Simulation summary

According to PBEsol, Mo3CrN4 in P-6m2 (+0.8% biaxial strain in the (0001) plane) has a V/N of 9.4 A^3/atom.
At the LDA level, Mg2Co3Ni3C2 in P-4m2, no. 115 shows a V/N of 10.2 A^3/atom.
According to SevenNet-0 (machine-learned potential), Sr2HfTiO6 in Amm2, no. 38 has a V/N of 13.5 A^3/atom.
At the PET-OMat-S (machine-learned potential) level, Ni3CuIn2 in P-6m2 shows a V/N of 14.3 A^3/atom.
At the LDA level, Se in P3121 shows a V/N of 23.1 A^3/atom. Experimentally, it has a volume of 27.26 Å³/atom (diffraction).
According to PBE+U, CsAgVF6 in Imma has a V/N of 18.2 A^3/atom.
At the revPBE level, CdZnGe2O6 in R3 shows a V/N of 11.5 A^3/atom.
At the r2SCAN level, Sn2CGe in Cm shows a V/N of 21.7 A^3/atom.
According to PET-MAD-S 1.6+D3(BJ) (machine-learned potential), AlCl3 in C2/m, no. 12 (under biaxial strain of -2.25% in the (001) plane) has a V/N of 21.2 A^3/atom. Experimentally, unstrained AlCl3 (C2/m) has a volume of 22.09 Å³/atom (diffraction).
At the PBE level, Ni2Ge in P6_3/mmc, no. 194 shows a V/N of 12.1 A^3/atom.
According to GFN1-xTB (tight binding), CoNi3Si8 in Pmmm, no. 47 (+3.6% axial strain in the [001] direction) has a V/N of 14.7 A^3/atom.
At the PBEsol level, Li4PCl in R-3m, no. 166 (under biaxial strain of -1.5% in the (0001) plane) shows a V/N of 17.3 A^3/atom.
At the PBEsol level, TiGe3O8 in Cmmm, no. 65 shows a V/N of 9.7 A^3/atom.
According to PBEsol, orthorhombic ZnGeN2 in Pna21 (+3% biaxial strain in the (001) plane) has a V/N of 11.8 A^3/atom. As measured, unstrained ZnGeN2 (Pna21) has a volume of 11.40 Å³/atom (diffraction).
According to PBEsol, LiZn3SbO6 in R-3c has a V/N of 11.6 A^3/atom.
According to PBE+D3(BJ), TaAsBr in P-3m1 has a V/N of 20.2 A^3/atom.